Calculated properties

PBE+D3(BJ) gives trigonal ordered WSe1.25Te0.75 in P3m1 an atomic volume of 21.3 A^3/atom. PBEsol predicts that orthorhombic TiW3Si8 in Immm has an atomic volume of 13.5 A^3/atom. rigid-ion Morse (force field) gives MgZn2O3 in Cm (-1.5% biaxial strain in the (001) plane) an atomic volume of 11.6 A^3/atom. PBE predicts that tetragonal Bi3In5 in I4/mcm has an atomic volume of 29.9 A^3/atom. PBEsol predicts that rhombohedral ordered Ge0.2Sn0.8 in R-3m has an atomic volume of 32.4 A^3/atom. SevenNet-l3i5 (machine-learned potential) gives rhombohedral RhCs2Cl3I3 in R3m an atomic volume of 38.7 A^3/atom. AM05 gives tetragonal scandium tantalate (ScTaO4) in I-4m2 (-3% uniaxial deformation along [100]) an atomic volume of 13.0 A^3/atom. r2SCAN gives monoclinic ordered Si0.5Sn0.5 in Cm an atomic volume of 27.1 A^3/atom. r2SCAN predicts that orthorhombic Al3LuLa2O9 in Cmmm (under 3 GPa pressure) has an atomic volume of 10.3 A^3/atom. LDA predicts that monoclinic ordered Cd0.5Mg0.5WO4 in P2 has an atomic volume of 11.4 A^3/atom. r2SCAN gives WC-type vanadium nitride in P-6m2 an atomic volume of 8.5 A^3/atom. In experiments on VN (Fm-3m), the volume is 8.79 Å³/atom (diffraction). rev-vdW-DF2 predicts that hexagonal GST-147 has an atomic volume of 31.6 A^3/atom. MACE-MPA-0 (machine-learned potential) predicts that La2MoN2O2 in P-6m2 (at 5 GPa) has an atomic volume of 15.7 A^3/atom. LDA gives GaAl4P4As in R3m an atomic volume of 20.4 A^3/atom. PBEsol gives tetragonal Zr2SnSrO6 in P4/mmm an atomic volume of 14.1 A^3/atom. r2SCAN gives trigonal In6Sb5N in P31m (-2.4% isotropic strain within the (0001) plane) an atomic volume of 29.8 A^3/atom. r2SCAN predicts that In6PNAs2Sb2 in Cm has an atomic volume of 27.4 A^3/atom. WC gives monoclinic ordered Hf0.8Zr0.2O2 in C2/m (under 5 GPa pressure) an atomic volume of 10.5 A^3/atom. MACE-MPA-0 (machine-learned potential) gives orthorhombic AlIn2Sb2As in Imm2 an atomic volume of 31.5 A^3/atom. PBE+D4 gives rhombohedral ordered InP0.875As0.125 in R3 (-3.6% uniaxial deformation along [0001]) an atomic volume of 23.1 A^3/atom. PBEsol predicts that tetragonal Ni2ThSi2 in I4/mmm has an atomic volume of 15.5 A^3/atom. In experiments on it, the volume is 15.87 Å³/atom (diffraction). revPBE+D3(BJ) predicts that hexagonal GaNaSe2 in P-6m2 (remark: doubtful: the cell isn't fully relaxed) has an atomic volume of 26.2 A^3/atom. PBEsol gives monoclinic Nb2ScYO8 in P2 (+0.75% isotropic strain within the (001) plane) an atomic volume of 11.7 A^3/atom. PBE gives monoclinic AlB5P6 in Cm (-0.8% uniaxial deformation along [100]) an atomic volume of 13.0 A^3/atom.